DFT results

We ran r²SCAN-L on Ni5In [Cmmm] (no spin) and found that its electronic DOS in a window of about ±0.4 eV centered on the Fermi energy is 1.595 states/eV per atom.
When tetragonal RuNi3Al4 [P4/mmm] is calculated with DFT-HSE06, the bulk modulus B0 is 186 GPa.
When hexagonal KBaAs [P-62m] is calculated with DFT-PBEsol, the elastic Debye temperature θD is 191.2 K.
We ran DFT-HSE06 on trigonal ordered CdS0.75Se0.25 [P3m1] and found that its calculated band gap is 1.52 eV.
We ran DFT-PBEsol on tetragonal Y2Ni3MnGe4 [P-4m2] ((001) plane strained biaxially by -1.6%) (remark: doubtful) and found that its spin polarization ratio near the Fermi energy is 12.63 % and its total energy per atom referenced to zero strain is 4.385 meV per atom.
When tetragonal Bi2O2Se [I4/mmm] (shear strain of +0.75% between the [001] and [100] directions) is calculated with LAK, the electron band mass is 0.20 m0. In experiments on unstrained Bi2O2Se (body-centred tetragonal, I4/mmm), the electron mass is 0.14 m_e (single crystal, in the basal plane, 10 K, ARPES).
We ran DFT (LDA) on monoclinic Ga2Si2O7 [C2/m] (-1.2% [001] uniaxial strain) and found that its electron band mass is 0.39 m0.
We ran DFT-PBEsol on monoclinic InAl2AsSb2 [Cm] and found that its E_f is -0.17 eV per atom.
We ran DFT-PBEsol on tetragonal YBiO4 [I41/amd] and found that its atomic volume is 15.4 Å^3/atom.
When orthorhombic ordered Cs0.5K0.5NbO3 [Amm2] is calculated with DFT-HSE06, the atomic volume is 14.5 Å^3/atom.
We ran SevenNet-l3i5 (machine-learned potential) on orthorhombic MoRu5 [Cmmm] and found that its atomic volume is 14.3 Å^3/atom.
When a nanosheet of ScAlCl6 (biaxial strain ε∥ = +3%) is calculated with DFT-r2SCAN, the conduction band minimum below the vacuum level is 4.27 eV.
We ran DFT-HSE06 on orthorhombic Sr2ZrPbO6 [Pmma] and found that its ΔE relative to the C2/m configuration is 1.824 meV per atom.
When CaCu2Zn3O6 [P31m] is calculated with MACE-MPA-0 (machine-learned potential), the lowest zone-center optical phonon frequency (negative if imaginary) is 74.40 cm-1.
When monoclinic MgGeAl2In2O8 [Cm] is calculated with DFT-HSE06, the calculated lowest direct bandgap is 3.872 eV.
We ran DFT-PBEsol on hexagonal V2CSb [P63/mmc] ((0001) plane strained biaxially by +4.5%) and found that its atomic volume is 13.9 Å^3/atom.
We ran MACE-MPA-0 (machine-learned potential) on Sr5CaO6 [C2/m] and found that its lowest zone-center optical phonon frequency (negative if imaginary) is 105.2 cm-1.
We ran BEEF-vdW on orthorhombic Rh5Cu2 [Immm] and found that its electronic DOS in a window of about ±0.2 eV centered on the Fermi energy is 1.344 states/eV per atom.
When monoclinic MgIn2Se2Te2 [C2] (-3.6% equibiaxial strain in (001), other strain components zero) is calculated with DFT-r2SCAN, the calculated lowest direct bandgap is 1.493 eV.
When monoclinic SnGe5 [P21/m] ((001) plane strained biaxially by +1.5%) is calculated with DFT (LDA), the electronic DOS in a window of about ±0.4 eV centered on the Fermi energy is 0.081 states/eV per atom.
When rhombohedral ordered Mg0.2Cd0.8Se0.2Te0.8 [R3m] is calculated with PET-OMat-S+D3(BJ) (machine-learned potential), the atomic volume is 33.1 Å^3/atom.
We ran DFT-r2SCAN on rhombohedral Sc2Rh4ZnAl [R-3m] (same cell size and shape as Sc2Rh4ZnSn) and found that its electronic DOS in a window of about ±0.2 eV centered on the Fermi energy is 0.320 states/eV per atom, its Hill shear modulus is 67.31 GPa, its Hill-averaged Young's modulus is 173.5 GPa, its elastic tensor component C11 is 227.0 GPa, its elastic tensor component C12 is 93.11 GPa and its elastic tensor component C13 is 91.55 GPa.
When triclinic C7H7NO3Te [P-1] is calculated with r²SCAN+rVV10, the calculated lowest direct bandgap is 1.742 eV.
When trigonal Fe3CoPdNi [P3m1] is calculated with PET-OMat-S (machine-learned potential) (remark: without LO-TO splitting), the top zone-centre optical mode is 261 cm-1.